First-principles data

crystal & space group & system & functional & remark & result & experiment \\
\hline
PtNi3Al4 & P4/mmm & +2.4% biaxial strain in the (001) plane, other dimensions held & DFT (r2SCAN) & - & calculated band gap E$_g$ 0.00 eV & - \\
ClPZr & P3m1 & +2.4% isotropic strain within the (0001) plane & PBE+D3(BJ) & - & energy difference ΔE with respect to the unstrained lattice 8.757 meV atom⁻¹; average in-plane stress (σ$_{xx}$ + σ$_{yy}$)/2 (tensile > 0) 2.744 GPa & - \\
AgF$_6$GaK$_2$ & Fm$\bar{3}$m & - & DFT (LDA) & doubtful: it includes the strain energy of another functional's geometry & formation enthalpy -2.77 eV atom⁻¹ & - \\
Al$_2$As$_3$Ga$_2$P & Cm & [100] axis strained by +2%, remaining dimensions unchanged & PBE+D4 & - & harmonic average of the effective mass of holes over crystal directions 0.183 m0 & - \\
Ta2MoHg & Fm-3m & - & DFT (PBEsol) & - & lowest zone-center optical phonon frequency (negative if imaginary) 116.7 cm⁻¹ & - \\
Hf2WMo2C5 & R-3m & -1% biaxial strain in the (0001) plane & PET-OMat-S (machine-learned potential) & - & energy difference ΔE with respect to the unstrained lattice 3.472 meV atom⁻¹; average in-plane stress (σ$_{xx}$ + σ$_{yy}$)/2 (tensile > 0) -5.055 GPa & - \\
Au$_3$CuSn$_4$ & C2/m & - & DFT (PBE) & - & volume 22.7 Å³ per atom & - \\
vacancy-ordered double perovskite Cl$_6$Cs$_2$Pt & - & -1.5% isotropic strain within the (001) plane & WC & - & m$_e$* 0.82 m0 & - \\
BaCaH$_4$ & Pmn2$_1$ & - & PBEsol+D3(BJ) & - & m$_e$* 1.14 m0 & - \\
AlCoIrNb & P4mm & - & SevenNet-0 (machine-learned potential) & - & volume 13.9 Å³ per atom & - \\
AlEuGe & P$\bar{6}$m2 & - & DFT (r2SCAN) & - & mean density of states in a window of roughly ±0.2 eV centred on E$_F$ 0.919 states/eV per atom; Fermi velocity averaged over the Fermi surface 2.479 10⁵ m/s; spin polarisation near the Fermi level 58.10 %; maximum local spin moment 6.858 μB & - \\
SSe$_3$Zn$_4$ & Cm & Cm-type order, 46% pairs of dissimilar atoms & Stillinger-Weber (force field) & - & energy relative to the Cm ordering with 42% unlike pairs -0.706 meV atom⁻¹ & - \\
Ga$_2$SSe & P$\bar{3}$m1 & - & HSE06@PBE & - & calculated minimum vertical band gap 2.014 eV & - \\
Zn4InScO7 & P63/mmc & +3% biaxial strain in the (0001) plane & mBJ & - & calculated band gap E$_g$ 2.98 eV & - \\
InGaSe3 & P63/mmc & - & PET-MAD-S 1.6 (machine-learned potential) & - & volume 24.9 Å³ per atom & - \\
SiC & P63/mmc & - & GFN1-xTB (tight binding) & - & volume 9.6 Å³ per atom & SiC (R3m): volume 10.36 Å³/atom (diffraction) \\
beta-NaS & P6$_3$/mmc & - & GW (G0W0@PBEsol) & - & calculated band gap E$_g$ 2.81 eV & - \\
GeInSbTe$_4$ & I$\bar{4}$m2 & - & DFT (PBEsol) & - & mean density of states in a window of roughly ±0.2 eV centred on E$_F$ 0.395 states/eV per atom & - \\
Pt4S3Se5 & P3m1 & +1.2% biaxial strain in the (0001) plane & DFT (LDA) & - & mean density of states in a window of roughly ±0.4 eV centred on E$_F$ 0.228 states/eV per atom & - \\
InSbSe$_2$Te & R3m & - & r2SCAN+rVV10 & - & calculated band gap E$_g$ 0.43 eV & - \\
MoNbCN & P3m1 & - & DFT (PBE) & - & volume 10.7 Å³ per atom & - \\
Ga2Al2SnO8 & C2/m & - & r2SCAN+D3(BJ) & - & volume 11.0 Å³ per atom & - \\
As$_2$In$_4$PSb & R3m & +2% isotropic strain within the (0001) plane & DFT (PBEsol) & - & energy difference ΔE with respect to the unstrained lattice 7.574 meV atom⁻¹; average in-plane stress (σ$_{xx}$ + σ$_{yy}$)/2 (tensile > 0) 2.025 GPa & - \\
Re$_2$S$_7$TeV$_2$ & P3m1 & - & PBE+D3(BJ) & - & volume 17.2 Å³ per atom & - \\
PS$_4$Ti & - & isolated sheet & DFT (PBEsol) & - & mean nearest-neighbor separation 2.124 angstrom; vertical distance between the top and bottom atoms 3.870 angstrom; a-axis lattice constant 6.966 angstrom; unit-cell parameter b 11.11 angstrom; average distance from the Ti site to its 6 nearest neighbors 2.454 angstrom & - \\
Fe$_2$Mn$_3$Ni$_5$ & P4/mmm & - & MEAM (force field) & - & second-order elastic constant C$_{11}$ 100.2 GPa; second-order elastic constant C$_{12}$ 221.7 GPa; second-order elastic constant C$_{13}$ 152.5 GPa; second-order elastic constant C$_{33}$ 194.5 GPa; second-order elastic constant C$_{44}$ 89.78 GPa & - \\
AuAl & R-3m & - & PET-OMAD-S (machine-learned potential) & - & formation enthalpy -0.31 eV atom⁻¹ & AuAl (phase not stated): formation enthalpy -77.4 kJ/mol (assumed ordered) \\
PdPtSi$_2$ & Pmc2$_1$ & -2% isotropic strain within the (001) plane & DFT (PBE) & - & volume 15.0 Å³ per atom & - \\
AgCl$_6$KW & F$\bar{4}$3m & - & DFT (PBEsol) & - & formation enthalpy -0.89 eV atom⁻¹ & - \\
CoAg2Al & P3m1 & +1.5% uniaxial strain along [11-20] & PW91 & - & mean density of states in a window of roughly ±0.2 eV centred on E$_F$ 0.622 states/eV per atom; Fermi velocity averaged over the Fermi surface 4.045 10⁵ m/s; spin polarisation near the Fermi level -35.68 %; maximum local spin moment 1.108 μB & - \\
PbGe & F-43m & - & DFT (PBEsol) & - & mean density of states in a window of roughly ±0.2 eV centred on E$_F$ 0.165 states/eV per atom; Fermi velocity averaged over the Fermi surface 8.225 10⁵ m/s & - \\
Br$_4$CaCd & P2/m & - & PBE+D3(BJ) & - & minimum distance from Ca to its nearest neighbors 2.878 angstrom; maximum first-shell bond length around calcium 2.892 angstrom & - \\